{"formula": "MoKrCl3", "sg": "P63/mmc", "xc": "r2SCAN meta-GGA", "volume per atom [Å³/atom]": 32.2}
{"formula": "Ga8O11", "sg": "C2/m", "xc": "r2SCAN meta-GGA", "volume per atom [Å³/atom]": 10.9}
{"formula": "Na5MgSiAs", "sg": "Pmmn", "xc": "GGA-PBE", "volume per atom [Å³/atom]": 24.8}
{"formula": "CaFeF6", "sg": "P-1", "xc": "r²SCAN+U", "volume per atom [Å³/atom]": 13.9}
{"formula": "TaBi", "sg": "P-3m1", "xc": "GGA-PBE", "volume per atom [Å³/atom]": 29.2}
{"formula": "goethite (FeO(OH))", "sg": "Pnma", "xc": "r²SCAN+U", "volume per atom [Å³/atom]": 8.7, "experiment": "volume 8.55 Å³/atom (298 K, diffraction)"}
{"formula": "RbNaCrO4", "sg": "P-3", "xc": "r2SCAN meta-GGA", "volume per atom [Å³/atom]": 18.1}
{"formula": "wolframite-type MnWO4", "xc": "r²SCAN+U", "volume per atom [Å³/atom]": 11.6, "experiment": "volume 11.53 Å³/atom (diffraction)"}
{"formula": "Cu3MnO5", "sg": "C2221", "xc": "r2SCAN meta-GGA", "volume per atom [Å³/atom]": 9.6}
{"formula": "KPdBi2", "sg": "P4/nmm", "xc": "GGA-PBE", "volume per atom [Å³/atom]": 33.1}
{"formula": "Tl2FeGaO4", "sg": "I-4", "xc": "r²SCAN+rVV10", "volume per atom [Å³/atom]": 16.0}
{"formula": "Sr2LaSbO6", "sg": "P21/c", "xc": "r2SCAN meta-GGA", "volume per atom [Å³/atom]": 15.1}
{"formula": "KCuWS4", "sg": "I-4", "xc": "r2SCAN meta-GGA", "volume per atom [Å³/atom]": 25.3}
{"formula": "Ba3Tb8C4Cl14", "sg": "P-3", "xc": "r²SCAN+rVV10", "volume per atom [Å³/atom]": 25.4}
{"formula": "Mn2ZrW2I14", "sg": "C2", "xc": "r²SCAN+U+rVV10", "volume per atom [Å³/atom]": 36.9}
{"formula": "Dy2SbO2", "sg": "I4/mmm", "xc": "r2SCAN meta-GGA", "volume per atom [Å³/atom]": 19.5}
{"formula": "Ca2Mn2SbAs3", "sg": "Pmn21", "xc": "r²SCAN+rVV10", "volume per atom [Å³/atom]": 22.0}
{"formula": "Li3Ti2O5", "sg": "C2/m", "xc": "r2SCAN meta-GGA", "volume per atom [Å³/atom]": 8.8}
{"formula": "MnPtSe3", "sg": "R-3", "xc": "r²SCAN+rVV10", "volume per atom [Å³/atom]": 20.9}
{"formula": "YWN3", "sg": "Ama2", "xc": "r2SCAN meta-GGA", "volume per atom [Å³/atom]": 12.0}
{"formula": "Ba2CaAs2", "sg": "Ibam", "xc": "GGA-PBE", "volume per atom [Å³/atom]": 36.2}
{"formula": "Gd2S3-type Sc2O3", "sg": "Pnma", "xc": "GGA-PBE", "volume per atom [Å³/atom]": 10.6, "experiment": "Sc2O3 (Ia-3): volume 11.92 Å³/atom (diffraction)"}
{"formula": "LaPt4Si2", "sg": "Cmmm", "case": "ISPIN = 1", "xc": "GGA-PBE", "volume per atom [Å³/atom]": 17.7}
{"formula": "Lu2Co3Si", "sg": "P63/mmc", "xc": "r2SCAN meta-GGA", "volume per atom [Å³/atom]": 14.9}